Simulation summary

compound  space group  system  method  remark  result  measured
Ca5Mn4CO13  Pm  -  DFT (r2SCAN)  -  magnetic moment per atom 0.7 Bohr magnetons per atom  -
NbCoCu  #74  -  DFT (r2SCAN)  -  spin polarisation of the electronic states near the Fermi level 0.65 %; maximum spin magnetic moment on a single atom 1.695 μ_B  -
ordered PbZr$_{0.5}$Ti$_{0.5}$O$_{3}$  #123  external pressure of 12 GPa  mBJ  doubtful  CBM effective mass 0.97 mₑ  -
NaH6SeO6F  R3  -  SevenNet-0 (machine-learned potential)  -  E$_{form}$ -1.1 eV atom⁻¹  -
tiemannite (mercury selenide)  -  (111)-plane biaxial strain: -1.2%  Stillinger-Weber (force field)  -  lowest zone-centre optic mode frequency (negative when imaginary) 218.4 1/cm  -
VW$_{2}$N$_{3}$  #155  R32 ordering, 58% unlike pairs  DFT (LDA)  -  volume per atom 9 A^3/atom  -
ZrGeO$_{4}$ (zirconium germanate)  #115  -  r²SCANh  -  theoretical minimum direct band gap 2.220 eV  -
La2TiMnO6  P4/mmm  -  DFT (r2SCAN)  -  density of states within about 0.2 eV of the Fermi energy 0.296 states/eV per atom; spin polarisation of the electronic states near the Fermi level -23.39 %; maximum spin magnetic moment on a single atom 3.799 μ_B  -
LaZn$_{2}$Pt$_{3}$  #65  under uniaxial strain of +1.6% in the [010] direction  DFT-PBE  -  E$_{strain}$ 1.335 meV per atom; uniaxial normal stress (compression negative) 1.373 GPa  -
CuCd$_{2}$GaTe$_{4}$  #8  -  DFT-PBE  -  mass per unit volume 5.634 g/cm^3; average nearest-neighbor distance 2.684 Å; unit cell dimension a 14.98 Å; lattice parameter b 4.485 Å; c-axis lattice parameter 7.737 Å; interaxial angle β in the conventional cell 99.88 °  -
ordered Ge$_{2.5}$Si$_{0.5}$N$_{4}$  #6  under uniaxial strain of +1% in the [010] direction, other dimensions fixed  HSE06@PBE  -  theoretical E$_{gap}$ 3.9 eV  -
Bi3SbTe6  Pm  +1.2% uniaxial strain along [100]  GFN1-xTB (tight binding)  -  volume per atom 30 A^3/atom  -
HfSn$_{3}$O$_{8}$  #47  (010)-plane biaxial strain: +3%  DFT-PBE  -  E$_{strain}$ 31.14 meV per atom; mean in-plane normal stress in the tension-positive convention 12.06 GPa  -
bcc calcium  -  -  MEAM (force field)  -  volume per atom 43 A^3/atom  Ca (Fm-3m): volume 43.63 Å³/atom (299 K, diffraction)
RuCoNiSi$_{6}$  #156  -  DFT-PBE  -  E$_{form}$ -0.4 eV atom⁻¹  -
In$_{2}$GaSbAs$_{2}$  #8  -  DFT-PBEsol  -  E$_{form}$ -0.2 eV atom⁻¹  -
ordered Mg$_{0.75}$Zn$_{0.25}$Te$_{0.875}$Se$_{0.125}$  #44  ε$_{biax}$ = -2.25% in the (001) plane, all other strains zero  DFT-PBEsol  -  CBM effective mass 0.71 mₑ  -
LaPb$_{2}$NbO$_{6}$  #25  -  DFT (LDA)  doubtful: it includes the strain energy of another functional's geometry  E$_{form}$ -2.5 eV atom⁻¹  -
ZrTiNbN$_{3}$  #156  -  optB86b-vdW  -  theoretical E$_{gap}$ 0.0 eV  -
ordered Ge$_{0.5}$Si$_{0.5}$ZrO$_{4}$  #35  -  HSEsol  -  theoretical minimum direct band gap 4.068 eV  -
PdZrP$_{2}$  #129  -  DFT-PBE  -  volume per atom 16 A^3/atom  -
L10 PtPd  -  (001)-plane biaxial strain: +1.5%  PET-OMat-S (machine-learned potential)  -  E$_{strain}$ 3.279 meV per atom; mean in-plane normal stress in the tension-positive convention 2.228 GPa  -
Th$_{3}$B$_{2}$C$_{3}$  #10  -  DFT-PBEsol  -  theoretical E$_{gap}$ 0.0 eV  -
ordered Na$_{0.5}$Li$_{0.5}$NbO$_{3}$  #146  -  PET-MAD-S 1.6 (machine-learned potential)  -  volume per atom 11 A^3/atom  -